Simulation summary

1. Bi1 S1 Sb1 Te2 (R3m, #160): HSE calculated band gap 0.54 eV
2. F6 Hf1 V1 (Fm-3m, #225): r²SCAN calculated band gap 2.46 eV
3. fergusonite LaNbO4: DD-RSH-CAM with spin-orbit coupling calculated band gap 6.43 eV [lab value: band gap = 4.35 eV (monoclinic fergusonite, powder, UV-vis diffuse reflectance)]
4. La1 Na3 O3 (R-3, #148): HSE calculated band gap 4.26 eV
5. Ag2 As1 K1 O4 (I-42m, #121): HSE calculated band gap 1.74 eV
6. AgCu2NbSe4 (P-42m): HSE calculated band gap 2.06 eV
7. Ag2 S2 Se1 Sn1 (Cmc21, #36): HSE06+D3 calculated band gap 1.15 eV
8. wolframite-type MgWO4: HSE calculated band gap 4.86 eV [lab value: band gap = 4.06 eV (wolframite, direct, optical absorption)]
9. La1 N2 (P-1, #2): HSE calculated band gap 0.00 eV
10. Be1 Cu1 Ga1 Se3 (C2221, #20): HSE calculated band gap 2.15 eV
11. Si1 Te1 (R3m, #160), start: HSE06: GW (G0W0@HSE06) calculated band gap 0.17 eV [lab value: Si1 Te1 (amorphous): optical gap = 1.24 eV (mobility edge to mobility edge transition, pump-probe reflectivity)]
12. C1 Hf1 N1 Zr1 (R3m, #160): r²SCAN calculated band gap 0.00 eV
13. Cu2Ga2Te3S (C2): DD-RSH-CAM with spin-orbit coupling calculated band gap 1.58 eV
14. wurtzite GaN (P63mc, #186): DD-RSH-CAM with spin-orbit coupling calculated band gap 3.58 eV [lab value: band gap = 3.45 eV (hexagonal)]
15. BaCaMgP2 (Cmc21): HSE calculated band gap 1.44 eV
16. La1 S8 Zr4 (R-3m, #166): r²SCAN calculated band gap 0.00 eV